Calculated properties

| compound | space group | experimental value | theory | result |
|---|---|---|---|---|
| cadmium arsenide | No. 142 | volume 25.36 Å³/atom (100 K, diffraction) | DFT-r2SCAN | atomic volume 25.9 Å³ per atom |
| HfB2O5 | P21/c | - | PBE+D3 | isotropic shear modulus 139 GPa; aggregate Young's modulus 345 GPa; orientation-averaged Poisson's ratio 0.245; elastic modulus C11 394 GPa; elastic modulus C12 137 GPa; elastic modulus C13 104 GPa |
| In4(P2S6)3 | P21/c | - | BEEF-vdW | lattice parameter a 7.278 Å; b lattice parameter 10.733 Å; c 18.659 Å; lattice angle β 106.99 ° |
| pyrite-type rhodium diselenide | No. 205 | a = 6.002 Å (pyrite) | DFT-PBE | lattice parameter a 6.082 Å |